DFT results

A sheet of AsSbSTe2 (+3% biaxial strain in its plane) was studied in LAK, where its directional harmonic mean hole mass ⟨1/m<sub>h</sub>*⟩⁻¹ equals 0.555 m_0, its strain energy equals 14.02 meV/atom and its average in-plane stress (tensile positive) equals 2.410 N/m.
rock salt ScN [Fm-3m, cubic] (biaxially strained by -3% in the (001) plane) was studied in DFT-LDA, where its strain energy equals 33.94 meV/atom and its average in-plane normal stress (+ tensile, − compressive) equals -18.05 GPa.
Measurements on Cs2AgSbCl6 (Fm-3m) find a = 10.664 Å (213 K, diffraction). double perovskite Cs<sub>2</sub>AgSbCl<sub>6</sub> was studied in DFT (PBE), where its lattice parameter a equals 10.85 Å, its mass per unit volume equals 3.687 g/cm^3, its ⟨d<sub>NN</sub>⟩ equals 2.916 Å, its minimum distance from Sb to its nearest neighbors equals 2.678 Å and its largest Sb–ligand distance in the first coordination shell equals 2.678 Å.
Within WC, trigonal ordered Sc<sub>0.5</sub>Al<sub>0.5</sub>N [P3m1, trigonal] is found to have a theoretical electronic band gap of 3.1 eV.
trigonal SrCr<sub>2</sub>Si<sub>2</sub>O<sub>8</sub> [P-3c1, trigonal] was studied in PBE+U, where its cell volume per atom equals 15 A^3/atom.
W2S3Se [P3m1] (+1% uniaxial strain along [11-20]) was studied in DFT (PBE) (remark: doubtful: it includes the strain energy of another functional's geometry), where its strain energy equals -1.691 meV/atom.
SiC3 [R3m] (+0.75% biaxial strain in the (0001) plane) was studied in GFN1-xTB (tight binding), where its strain energy equals 1.699 meV/atom and its average in-plane normal stress (+ tensile, − compressive) equals 4.309 GPa.
tetragonal Ba<sub>3</sub>TaTi<sub>2</sub>O<sub>9</sub> [P4/mmm, tetragonal] (biaxially strained by +2% in the (001) plane) was studied in r2SCAN meta-GGA, where its average DOS within approximately ±0.4 eV of the Fermi level equals 0.200 states/eV per atom, its strain energy equals 10.95 meV/atom and its average in-plane normal stress (+ tensile, − compressive) equals 6.708 GPa.
When MoN (P63mc) is measured, the volume is 10.01 Å³/atom (diffraction). WC-type MoN was studied in r2SCAN meta-GGA, where its cell volume per atom equals 10 A^3/atom.
Within GW (G0W0@PBE), trigonal InBN<sub>2</sub> [P3m1, trigonal] is found to have a theoretical minimum direct band gap of 1.652 eV.
rhombohedral YGaN<sub>2</sub> [R-3m, rhombohedral] was studied in DFT (PBEsol), where its lowest ω<sub>opt</sub>(Γ) (< 0 if imaginary) equals 90.37 1/cm, its mean electronic dielectric constant ε<sub>∞</sub> equals 9.081 and its static refractive index n(0) averaged over directions equals 3.013.
Within DFT-LDA, hexagonal MoReSe<sub>4</sub> [P-6m2, hexagonal] is found to have a theoretical electronic band gap of 0.0 eV.
Within PW91, hexagonal BaC<sub>2</sub> [P6/mmm, hexagonal] is found to have a theoretical electronic band gap of 0.0 eV.
trigonal AuTlAsCl [P3m1, trigonal] was studied in DFT-LDA, where its average DOS within approximately ±0.2 eV of the Fermi level equals 0.562 states/eV per atom.
hexagonal Mg<sub>3</sub>Sc [P6<sub>3</sub>/mmc, hexagonal] was studied in r2SCAN meta-GGA, where its cell volume per atom equals 26 A^3/atom.
cubic Sr<sub>2</sub>HfSnO<sub>6</sub> [Fm-3m, cubic] (lattice parameters set to Sr<sub>2</sub>HfGeO<sub>6</sub> values) was studied in DFT (PBEsol), where its static dielectric constant κ equals 40.
tetragonal ordered W<sub>0.75</sub>Mo<sub>0.25</sub>O<sub>3</sub> [I4mm, tetragonal] was studied in DFT-LDA (remark: doubtful), where its directional harmonic mean hole mass ⟨1/m<sub>h</sub>*⟩⁻¹ equals 1.638 m_0.
orthorhombic TaNbO<sub>5</sub> [Pmn2<sub>1</sub>, orthorhombic] was studied in HSE06@PBE, where its theoretical electronic band gap equals 3.9 eV.
Within DFT (PBE), Y3Ti3Al2C2 [P4mm] (+3% biaxial strain in the (100) plane) is found to have an average DOS within approximately ±0.2 eV of the Fermi level of 0.761 states/eV per atom, a strain energy of 19.90 meV/atom and an average in-plane normal stress (+ tensile, − compressive) of 5.251 GPa.
Within MACE-MPA-0+D3(BJ) (machine-learned potential), CuAu-ordered Ga<sub>0.5</sub>Al<sub>0.5</sub>N (biaxially strained by +2% in the (001) plane, cell otherwise fixed) (remark: without LO-TO splitting) is found to have a top zone-centre optical mode of 671 1/cm.
Within r2SCAN meta-GGA, ZrHfSiGe [Pmm2] is found to have a cell volume per atom of 18 A^3/atom.
Within DFT (PBEsol), orthorhombic HfGeO<sub>4</sub> [Cmmm, orthorhombic] is found to have a static dielectric constant κ of 20.
cubic Ca<sub>6</sub>HfO<sub>8</sub> [Fm-3m, cubic] was studied in HSE06@PBE, where its theoretical minimum direct band gap equals 6.127 eV.
Within DFT-LDA, tetragonal Sc<sub>2</sub>MnFeSi<sub>2</sub> [P-4m2, tetragonal] is found to have a magnetic moment of 0.5 Bohr magnetons per atom.